Calculated properties

compound & symmetry & case & expt. & method & remark & result \\
\hline
VTiO$_4$ & Cmmm & fixed ZrTiO$_4$ cell & - & PBE & - & average nearest-neighbor distance 2.013 Å; mean distance between the vanadium site and the 6 closest atoms 2.029 Å \\
Bi₄SSeTe₄ & C2/m & at a pressure of 2 GPa & - & LDA & - & mean atomic volume 29.7 A^3/atom \\
CoPtFe & P3m1 & - & - & EAM (force field) & - & G$_{Hill}$ 48.36 GPa; VRH Young's modulus 132.9 GPa; elastic modulus C$_{11}$ 282.4 GPa; elastic modulus C$_{12}$ 152.1 GPa; elastic modulus C$_{13}$ 114.2 GPa; elastic modulus C$_{33}$ 269.1 GPa \\
InGa3Al2Sb6 & Cm & - & - & PET-MAD-S 1.6 (machine-learned potential) & without LO-TO splitting & maximum zone-center phonon frequency (no LO-TO splitting) 316 cm-1 \\
K$_2$LiScCl$_6$ & Fm$\bar{3}$m & - & - & r2SCAN & - & mean atomic volume 24.9 A^3/atom \\
Al2CTe & R3m & +1.5% shear strain between [1-100] and [0001] & - & HSE06 & - & theoretical E$_g$^dir 1.090 eV \\
TaScS2 & P-6m2 & - & - & PW91 & - & formation energy per atom -1.00 eV per atom \\
W$_4$S$_3$Se$_5$ & P3m1 & under biaxial strain of +1% in the (0001) plane & - & GFN1-xTB (tight binding) & - & electron band mass 0.55 m_0 \\
Mo$_6$PtAl & P$\bar{4}$m2 & - & - & PBEsol & - & theoretical energy gap 0.00 eV \\
Mo$_6$TlTe$_8$ & R$\bar{3}$ & - & - & vdW-DF-cx & - & electronic DOS in a window of about ±0.4 eV centered on the Fermi energy 0.406 states/eV per atom \\
NbWMo$_2$S$_8$ & P$\bar{6}$m2 & pressurized to 1 GPa & - & LDA & - & electronic DOS in a window of about ±0.4 eV centered on the Fermi energy 0.185 states/eV per atom \\
BaCaF$_4$ & R$\bar{3}$m & under biaxial strain of +1.5% in the (11$\bar{2}$0) plane & - & PBE & - & mean atomic volume 17.8 A^3/atom \\
PtPbCSn & P3m1 & - & - & PBEsol & doubtful: it includes the strain energy of another functional's geometry & formation energy per atom 0.78 eV per atom \\
Ti6MgAlC2 & P4/mmm & - & - & MACE-MPA-0 (machine-learned potential) & - & bulk modulus B$_0$ 132 GPa \\
Mg5S4Se & R3m & - & - & vdW-DF-cx & - & electron band mass 0.24 m_0 \\
HfZr$_2$Nb$_2$N$_5$ & Cm & - & - & PBEsol & - & minimum first-shell coordination distance d$_{min}$ of Hf 2.157 Å; longest center-to-vertex distance in the Hf coordination polyhedron 2.290 Å \\
WC-type NbN & - & under biaxial strain of -1.6% in the (10$\bar{1}$0) plane & unstrained NbN (P-6m2): a = 2.94, c = 2.79 Å (diffraction); unstrained NbN (phase not stated): density 8.4 g/cm³ (298 K) & PBE & - & c-axis lattice parameter 2.835 Å; mass per unit volume 8.309 g/cc; average nearest-neighbor distance 2.210 Å; minimum first-shell coordination distance d$_{min}$ of Nb 2.210 Å; longest center-to-vertex distance in the Nb coordination polyhedron 2.228 Å; strain along the (10$\bar{1}$0) plane normal 0.968 % \\
InAuSb2 & P-4m2 & on the lattice of InGaSb2 & - & PBEsol & - & electronic DOS in a window of about ±0.2 eV centered on the Fermi energy 0.495 states/eV per atom; average band velocity magnitude at E$_F$ 6.777 10⁵ m/s \\
diamond cubic Si & Fd-3m & - & band gap 1.1 eV (diamond cubic) & HSE06 & - & theoretical energy gap 1.21 eV \\
BaSnGe$_3$O$_9$ & P$\bar{6}$c2 & under biaxial strain of +2.4% in the (10$\bar{1}$0) plane & - & PBEsol & doubtful & harmonic average of the effective mass of holes over crystal directions 3.008 m_0 \\
TaWCo$_6$ & P4/mmm & under biaxial strain of -3.6% in the (001) plane & - & PBEsol & - & mean atomic volume 10.9 A^3/atom \\
BiRuLa$_2$O$_6$ & R3 & pressurized to 10 GPa & - & vdW-DF-C09 & - & electronic DOS in a window of about ±0.2 eV centered on the Fermi energy 0.344 states/eV per atom; spin polarization near the Fermi level -85.52 %; largest on-site spin moment 0.709 μB \\
InScAs₄N₆ & P3m1, no. 156 & - & - & PBEsol & - & mean atomic volume 14.4 A^3/atom \\
A-type Y$_2$O$_3$ & - & - & - & PBEsol & - & harmonic average of the effective mass of holes over crystal directions 0.874 m_0 \\